DFT results

At the DFT (PBEsol) level, PbZnS2 in P-4m2 shows a mean electron effective mass of 0.34 m_e.
At the DFT (PBEsol) level, Ta₂W₂Mo in No. 42 (-2.4% strain applied along the [001] axis) shows a longest distance from Ta to its first shell of neighbours of 3.261 Å and a mean transverse strain of 0.826 %.
At the DFT-LDA level, Na₂TiMoO₆ in No. 146 (remark: doubtful) shows a hole mass (harmonic mean over directions) of 2.231 m_e.
According to DFT (PBEsol), EuSi₂ in No. 213 has a theoretical band gap of 0.00 eV.
According to SevenNet-l3i5+D3(BJ) (machine-learned potential), Ba₂ZrTiO₆ in No. 225 has a formation energy of -3.25 eV/atom.
At the DFT-LDA level, scheelite-type NaO4I in I41/a shows a volume of 12.7 Å³/atom. As measured, it has a volume of 14.18 Å³/atom (diffraction).
According to DFT (PBE), TiTaRu₂ in No. 123 (-1% strain applied along the [001] axis) has a mean transverse strain of 0.478 %.
According to PBE+D3(BJ), In₃GaSe₂S₂ in No. 156 (+1.5% (0001) biaxial strain) has a strain normal to the (0001) plane of -0.999 %.
At the WC level, HfTi₃Si₄ in No. 6 shows a density of states within about 0.2 eV of the Fermi level of 0.303 states/eV per atom.
According to revPBE, Fe₃Co₂Mn in No. 164 (+1% (0001) biaxial strain) has a net magnetic moment of 2.15 μB/atom.
At the PBE0@PBE level, Mo₄S₅SeTe₂ in No. 8 (under biaxial strain of +1.5% in the (100) plane, other dimensions fixed) shows a theoretical smallest direct gap of 1.710 eV.
At the PET-OMat-S (machine-learned potential) level, GaSc2BN4 in Pm shows a formation energy of -1.05 eV/atom.
According to r2SCAN meta-GGA, LuAgSe2 in P212121 (+2.4% uniaxial strain along [100]) has a lattice constant a of 4.246 Å, a lattice constant b of 6.773 Å, a lattice constant c of 13.47 Å, a density of 7.556 g/cm³, a mean distance to the nearest neighbour of 2.734 Å and a shortest distance from Se to its first shell of neighbours of 2.707 Å. Experiment gives unstrained LuAgSe2 (orthorhombic, AgErSe2 type, P212121) a density of 7.64 g/cm³ (X-ray density).
According to PBE+U, Cs₃RbFeO₃ in No. 2 has a net magnetic moment of 0.50 μB/atom.
According to DFT (PBEsol), a two-dimensional crystal of ZrS₂ (isotropic in-plane strain of -0.75%) has a lowest optical phonon at the zone centre (negative if imaginary) of 158.9 cm⁻¹.
According to PET-OMAD-S (machine-learned potential), B₂NP in No. 166 has a formation energy of 0.81 eV/atom.
According to PET-OMAD-S (machine-learned potential), Ca₂CuO₂Cl₂ in No. 139 has a volume of 15.6 Å³/atom. Experimentally, it has a volume of 15.99 Å³/atom (diffraction).
At the MACE-MPA-0 (machine-learned potential) level, Co3Ni2Si10 in I4/mmm shows a formation energy of -0.46 eV/atom.
At the optB88-vdW level, SnSi₂Ge₃ in No. 21 (remark: doubtful: the gap is so narrow that the bands may be inverted) shows a hole mass (harmonic mean over directions) of 0.067 m_e.
According to HSE06 hybrid DFT, TiSiO₄ in No. 3 (-0.8% strain applied along the [010] axis) has a theoretical band gap of 5.80 eV.
According to DFT (PBE), Mg₂ScNbO₆ in No. 123 has a volume of 12.7 Å³/atom.
According to DFT (PBEsol), a two-dimensional crystal of NbSnS₄ has a work function of 6.20 eV.
According to SevenNet-l3i5 (machine-learned potential), BaMn2SnO6 in P4/mmm (at 6 GPa) has a volume of 11.8 Å³/atom.
According to MACE-MPA-0 (machine-learned potential), zinc-blende SiGe in F-43m has a shear modulus (Hill average) of 42.90 GPa, a Young's modulus (Hill average) of 108.1 GPa, an elastic constant C11 of 115.4 GPa, an elastic constant C12 of 55.11 GPa, an elastic constant C44 of 54.33 GPa and a Poisson's ratio (Hill average) of 0.260.
At the PET-OMat-S (machine-learned potential) level, CaPtGa in No. 62 (under uniaxial strain of +2% in the [100] direction, other dimensions fixed) shows an energy relative to the unstrained cell of 2.723 meV/atom and a uniaxial stress, positive in tension of 2.058 GPa.
According to DFT-LDA, B2 LiPd has a volume of 12.1 Å³/atom. In the lab, LiPd (Pm-3m) shows a volume of 13.19 Å³/atom (diffraction).
According to optB88-vdW, NbP in No. 109 (remark: without LO-TO splitting) has a highest zone-center phonon frequency of 382 cm-1. When it is measured, the highest zone-centre phonon is 391 cm⁻¹ (single crystal, Raman at room temperature).
According to CHGNet 0.3.0 (machine-learned potential), W in No. 225 (remark: doubtful: the cell is unstable against strain in DFT) has an elastic constant C11 of 305.4 GPa, an elastic constant C12 of 320.8 GPa and an elastic constant C44 of 56.59 GPa.
According to r2SCAN meta-GGA, CoB in No. 62 (remark: doubtful) has a density of states within about 0.2 eV of the Fermi level of 0.158 states/eV per atom.
According to PET-MAD-S 1.6+D3(BJ) (machine-learned potential), CrO₃ in No. 40 (+0.8% (010) biaxial strain) has a volume of 14.0 Å³/atom. In the lab, unstrained CrO3 (Ama2) shows a volume of 14.71 Å³/atom (diffraction).
At the DFT (PBEsol) level, Li3NbO4 in Pnma shows a formation energy of -2.49 eV/atom.
According to DFT (PBE), IrPtSi₂ in No. 26 (lattice fixed to that of IrNiSi₂) has a mean distance to the nearest neighbour of 2.371 Å and a mean distance from the Pt site to its 10 nearest neighbours of 2.603 Å.